Simulation summary

rhombohedral ordered Sn0.5Si0.5C in No. 160 was studied in r2SCAN, where its atomic volume equals 13.7 A^3/atom.

Within revPBE+D3(BJ), rhombohedral MgLa2BiO6 in No. 148 (under 4 GPa pressure) is found to have an atomic volume of 13.9 A^3/atom.

Within PET-OMat-S (machine-learned potential), trigonal NiCu7In4 in No. 164 is found to have an atomic volume of 15.0 A^3/atom.

When unstrained TiO2 (P42/mnm) is measured, the volume is 10.41 Å³/atom (diffraction). rutile TiO2 in No. 136 (uniaxial [001] strain of +1.5%) was studied in GFN1-xTB (tight binding), where its atomic volume equals 9.3 A^3/atom.

Within rigid-ion Morse (force field), monoclinic ordered Sn0.5Si0.5O2 in No. 3 ((010)-plane biaxial strain: +0.8%) is found to have an atomic volume of 14.9 A^3/atom.

Within PBE, rhombohedral HfTi2Ta2N5 in No. 160 is found to have an atomic volume of 10.5 A^3/atom.

As measured, unstrained Li2S (Fm-3m) has a volume of 15.62 Å³/atom (diffraction). Within CHGNet 0.3.0+D3(BJ) (machine-learned potential), cubic Li2S ((001)-plane biaxial strain: +2%) is found to have an atomic volume of 14.4 A^3/atom.

trigonal In6N2As3Sb in No. 156 (uniaxial [11-20] strain of -3%) was studied in LDA, where its atomic volume equals 23.6 A^3/atom.